DFT results

potassium chloride (KCl) in #221 by DFT-LDA → static dielectric constant 6.9 [measured: KCl (NaCl structure, Fm-3m): static permittivity 4.68]
AsTaO4 in Pc by DFT (PBEsol) → static dielectric constant 17.9
Hf2ZrTiO8 in P-42m by DFT (PBE) → static dielectric constant 32.2
ordered CsCl0.5Br0.5 in #166 by DFT (PBE) → static dielectric constant 6.2
YScInN3 in P3m1 by DFT (PBEsol) → static dielectric constant 44.9
zincblende AlSb by DFT (PBEsol) (remark: doubtful) → static dielectric constant 13.3 [measured: static permittivity 12.04]
fergusonite YNbO4 in C2/c by DFT (PBE) → static dielectric constant 21.7
ZnSiN2 in #160 by DFT (PBE) (remark: doubtful) → static dielectric constant 11.4
cesium potassium platinum carbide (CsK3Pt2C4) in #156 by DFT (PBE) (remark: doubtful) → static dielectric constant 12.9
ordered In0.5Al0.5N in #156 by DFT (PBE) (remark: doubtful) → static dielectric constant 11.5
bismuth fluoride (BiF5) in #87 by PBE+D3(BJ) → static dielectric constant 6.8
ordered Ga0.5Al0.5N in #156 by r2SCAN meta-GGA → static dielectric constant 8.9